{"formula": "Ti2Ru5Al3", "sg": "P2/m", "case": "(110) surface, 8.3 Å film", "xc": "r2SCAN meta-GGA", "average DOS within approximately ±0.2 eV of the Fermi level [states/eV per atom]": 0.599}
{"formula": "monoclinic Sb2Se2Te", "sg": "C2/m, #12", "xc": "DFT-LDA", "volume [Å3/atom]": 27, "measured": "Sb2Se2Te (R3m): volume = 28.79 Å³/atom (diffraction)"}
{"formula": "Sn5S6Se4", "sg": "Cm", "case": "P substituting for Se (site 3 of 4), 1 in 8", "xc": "DD-r2SCANH", "calculated energy of the lowest unoccupied state relative to the highest occupied state [eV]": 0.000}
{"formula": "monoclinic Pd4Pt6Si5", "sg": "C2, #5", "case": "nickel on the platinum site (site 5 of 6), sublattice concentration 1/12", "xc": "MACE-MPA-0 (machine-learned potential)", "substitution energy [eV]": 0.6}
{"formula": "MgSc2N", "sg": "P63/mmc", "case": "(11-20) surface, 4.8 Å film", "xc": "PET-OMat-S (machine-learned potential)", "surface energy σ [J/m2]": 1.2}
{"formula": "tetragonal Al8Fe4Np", "sg": "I4/mmm, #139", "case": "silicon on the aluminum site (14-fold site), 12.5% Si-doped", "xc": "HSE06 hybrid DFT", "average DOS within approximately ±0.4 eV of the Fermi level [states/eV per atom]": 0.326, "spin polarisation of the electronic states near the Fermi level [%]": -18.14, "total spin moment per cell [μB]": 12.8, "maximum local spin moment [μB]": 3.459}
{"formula": "FrTl3I4", "sg": "Cmmm", "case": "Cd substituting for Tl (site 1 of 2), 1 in 12", "xc": "HISS", "calculated largest spacing between adjacent energy levels near the Fermi level [eV]": 1.844, "calculated energy of the lowest unoccupied state relative to the highest occupied state [eV]": 1.185, "total spin moment per cell [μB]": 1, "maximum local spin moment [μB]": 0.551}
{"formula": "trigonal Ag2NaSe2Tl", "sg": "P-3m1, #164", "xc": "SevenNet-0 (machine-learned potential)", "B_0 [GPa]": 28}
{"formula": "B-type Sc2O3", "sg": "C2/m", "case": "V substituting for Sc (site 3 of 3), 1 in 12", "xc": "AK13", "total spin moment per cell [μB]": 2, "maximum local spin moment [μB]": 1.918}
{"formula": "PdZn3", "sg": "I4/mmm", "xc": "r2SCAN+SOC", "remark": "doubtful: it includes the strain energy of another functional's geometry", "formation energy per atom [eV per atom]": -0.4}
{"formula": "tetragonal NiPd2", "sg": "I4/mmm, #139", "xc": "r2SCAN meta-GGA", "lattice parameter along the a axis [Å]": 2.745, "cell parameter along the c axis [Å]": 10.85}
{"formula": "Ti2AlN", "sg": "P63/mmc", "case": "Pb substituting for Ti, 25% Pb", "xc": "DFT-LDA", "remark": "doubtful: the average over energy may be far from the value at the Fermi level itself, and can even change the other way", "average DOS within approximately ±0.4 eV of the Fermi level [states/eV per atom]": 0.462}
{"formula": "monoclinic Al7As7InSb", "sg": "Cm, #8", "case": "phosphorus on the arsenic site (site 1 of 7), sublattice concentration 1/21", "xc": "HSE06 hybrid DFT", "remark": "doubtful: it includes the strain energy of another functional's geometry", "substitution energy [eV]": -0.1}
{"formula": "MnFeSi2", "sg": "P4/mmm", "case": "Ru substituting for Fe, 1 in 8", "xc": "DFT-LDA", "average DOS within approximately ±0.4 eV of the Fermi level [states/eV per atom]": 0.716}
{"formula": "Rb4NiO4", "sg": "C2/m", "case": "(010) surface, 6.3 Å film", "xc": "HISS", "maximum local spin moment [μB]": 1.186}
{"formula": "rhombohedral F3O3TeTl3", "sg": "R3, #146", "case": "cadmium on the thallium site (next to 3 F and 3 O), sublattice concentration 1/9", "xc": "r2SCAN meta-GGA", "substitution energy [eV]": -0.2}
{"formula": "Al5P2AsSb2", "sg": "R3m", "case": "(11-20) surface, 8.2 Å film", "xc": "DFT-LDA", "calculated bandgap energy [eV]": 0.9}
{"formula": "tetragonal Co9Si2Y", "sg": "I4_1/amd, #141", "case": "platinum on the cobalt site (12-fold site), sublattice concentration 1/18", "xc": "PET-OMat-S (machine-learned potential)", "substitution energy [eV]": -0.6}
{"formula": "CsZnAs", "sg": "P-6m2", "case": "neutral Cs vacancy, 36-atom cell, from the pure elements", "xc": "SOGGA", "remark": "doubtful: it includes the strain energy of another functional's geometry", "formation enthalpy [eV]": 1.6}
{"formula": "trigonal Al3Cu2", "sg": "P-3m1, #164", "case": "iron on the copper site, sublattice concentration 1/12", "xc": "PET-OMat-S (machine-learned potential)", "substitution energy [eV]": -1.2}
{"formula": "orthorhombic AsCoSc2", "sg": "Amm2, #38", "xc": "DFT (PBEsol)", "volume [Å3/atom]": 17}
{"formula": "tetragonal S2SeTeZn4", "sg": "I-4, #82", "xc": "SevenNet-l3i5 (machine-learned potential)", "G_H [GPa]": 23.23, "aggregate Young's modulus Y (VRH) [GPa]": 61.79, "max. Γ phonon freq. (computed cell) [cm-1]": 277.1, "enthalpy of mixing ΔH_mix from the I-42m end members Zn4Se3Te and Zn4S3Te [meV per atom]": -1.502, "isotropic Poisson ratio (VRH)": 0.330, "speed of sound (longitudinal, polycrystalline) [km s⁻¹]": 4.387}
{"formula": "Ti2RhCuAl8", "sg": "P4/mmm", "case": "Si substituting for Al (next to 5 Al, 2 Rh and 2 Ti), 1 in 16", "xc": "r2SCAN+SOC", "remark": "doubtful: it includes the strain energy of another functional's geometry", "substitution energy [eV]": -0.3}
{"formula": "Sn5Ge7Si4", "sg": "P3m1", "case": "Al substituting for Sn (next to 3 Si and 1 Sn), 1 in 15", "xc": "DFT-LDA", "remark": "doubtful", "total spin moment per cell [μB]": 0.004, "maximum local spin moment [μB]": 0.000}